{"formula": "delafossite ScCuO2", "sg": "R-3m, No. 166", "case": "La-for-Sc substitution (LaSc), on 1 of 13 sublattice sites", "xc": "DD-RSH-CAM", "computed largest eigenvalue gap in the neighborhood of the Fermi level [eV]": 4.558, "computed highest occupied to lowest unoccupied eigenvalue gap [eV]": 4.558, "observed": "undoped ScCuO2 (3-layer polytype, R-3m): optical gap 3.88 eV (powder, UV-vis absorption spectra)"}
{"formula": "ordered Cd0.5Hg0.5O", "sg": "R-3m, No. 166", "case": "(11-20)-oriented surface, thickness t = 5.2 Å", "xc": "r²SCAN", "computed Eg^dir [eV]": 1.321}
{"formula": "Au2SbF8", "sg": "C2/m", "case": "sheet, 2 layers", "xc": "r2SCAN+D3(BJ)", "electron work function [eV]": 8.09}
{"formula": "La2Zn3Ga4Sn", "sg": "C222, No. 21", "case": "Li-for-Ga substitution (LiGa) (site 2 of 3), on 1 of 12 sublattice sites", "xc": "r²SCAN", "unit-cell edge length a [Å]": 6.200, "length of lattice vector b [Å]": 6.202, "c [Å]": 10.71, "average bond length at the dopant site (4 nearest neighbors) [Å]": 2.570, "volume change per atom [%]": -0.075}
{"formula": "Co2B", "sg": "I4/mcm", "case": "(100) surface, 4.9 Å film", "xc": "HISS", "magnetic moment [μB per atom]": 1.00}
{"formula": "MnFe4PtNi4", "sg": "P4mm, No. 99", "case": "(110)-oriented surface, thickness t = 3.6 Å", "xc": "GGA-PBEsol", "electron work function [eV]": 4.78}
{"formula": "Ti2Sn", "sg": "P63/mmc", "case": "Cu substituting for Sn, 1 in 12", "xc": "GGA-PBEsol", "density of states within about 0.4 eV of the Fermi energy [states/eV per atom]": 1.006}
{"formula": "RbCrVCl6", "case": "(11-20) film, about 9 Å thick", "xc": "GGA-PBEsol", "unit-cell edge length a [Å]": 7.357, "length of lattice vector b [Å]": 10.73, "average nearest-neighbor distance [Å]": 2.413, "vertical height h between the lowest and highest atoms [Å]": 8.835}
{"formula": "Ga2TeSe", "sg": "P63mc", "case": "Sb substituting for Te, under +0.8% of biaxial strain in the (0001) plane, 25% Sb", "xc": "r2SCAN+D3(BJ)", "computed highest occupied to lowest unoccupied eigenvalue gap [eV]": 0.000}
{"formula": "strontium dioxide", "sg": "Immm, No. 71", "case": "(100)-oriented surface, thickness t = 10.5 Å", "xc": "r²SCAN", "surface energy γ [J/m2]": 0.90}
{"formula": "Rb2ReBr6", "sg": "Fm-3m", "case": "(111) surface, 12.1 Å film", "xc": "revTPSS", "remark": "not the ground state", "computed band gap Eg [eV]": 1.21}
{"formula": "SbVO4", "sg": "Pbcn, No. 60", "xc": "GGA-PBEsol", "remark": "doubtful: two programs disagree under PBEsol", "harmonic mean of the directional hole effective masses [m0]": 1.208}
{"formula": "Mn3Ge", "sg": "R-3m, No. 166", "xc": "r²SCAN", "density of states within about 0.4 eV of the Fermi energy [states/eV per atom]": 0.748, "spin polarization near EF [%]": -32.99, "G_Hill [GPa]": 79.73, "E_VRH [GPa]": 195.6, "elastic constant C11 [GPa]": 241.6, "elastic constant C12 [GPa]": 66.74}
{"formula": "TiPdSi", "sg": "Pnma, No. 62", "case": "Mn-for-Ti substitution (MnTi), doped with 25% manganese", "xc": "GGA-PBEsol", "net spin magnetic moment per cell [μB]": 2.969, "maximum atom-resolved spin moment [μB]": 3.035}
{"formula": "BaMg2Zn2Ge2", "sg": "R-3m, No. 166", "case": "(11-20)-oriented surface, thickness t = 6.7 Å", "xc": "vdW-DF-cx", "electron work function [eV]": 2.97}
{"formula": "L12 Pd3Sn", "sg": "Pm-3m, No. 221", "case": "Mo-for-Pd substitution (MoPd), on 1 of 24 sublattice sites", "xc": "HSE", "computed highest occupied to lowest unoccupied eigenvalue gap [eV]": 0.000}
{"formula": "2Ha-tantalum(IV) selenide", "case": "Sr-for-Ta substitution (SrTa), on 1 of 8 sublattice sites", "xc": "HSE06+D3(BJ)", "energy of substitution [eV]": 1.98}
{"formula": "U2Co2In", "sg": "P4/mbm, No. 127", "case": "La-for-U substitution (LaU), on 1 of 12 sublattice sites", "xc": "r²SCAN", "unit-cell edge length a [Å]": 7.396, "c [Å]": 3.302, "average bond length at the dopant site (6 nearest neighbors) [Å]": 2.994, "volume change per atom [%]": 1.849}
{"formula": "NbRuNiAl", "sg": "F-43m, No. 216", "case": "(110)-oriented surface, thickness t = 10.7 Å", "xc": "BLYP", "density of states within about 0.2 eV of the Fermi energy [states/eV per atom]": 0.917}
{"formula": "Ta5Cu4Ge4", "sg": "I4/m, No. 87", "xc": "GGA-PBEsol", "formation energy per atom [eV atom⁻¹]": -0.30}
{"formula": "Sr2Au2Al", "sg": "Fdd2, No. 43", "xc": "GGA-PBEsol", "bulk modulus K [GPa]": 49}
{"formula": "ZrTiSn", "case": "(001) film, about 8 Å thick (on the ordered crystal's own axes)", "xc": "HSE12", "maximum atom-resolved spin moment [μB]": 1.189}
{"formula": "chalcopyrite-type zinc silicon diphosphide", "case": "Ru-for-Zn substitution (RuZn), doped with 6.25% ruthenium", "xc": "PBEsol+DMFT", "largest persistent d-electron local moment in the paramagnet [μB]": 0.933, "highest instantaneous on-site magnetic moment of the d electrons [μB]": 1.584}
{"formula": "U4Si2Ge2O15N", "sg": "P1", "xc": "PBEsol+SOC", "remark": "doubtful: the moment doesn't fit the electron count, so bands are partly filled on this k-mesh", "maximum atom-resolved spin moment [μB]": 1.505, "maximum absolute local orbital moment [μB]": 2.095}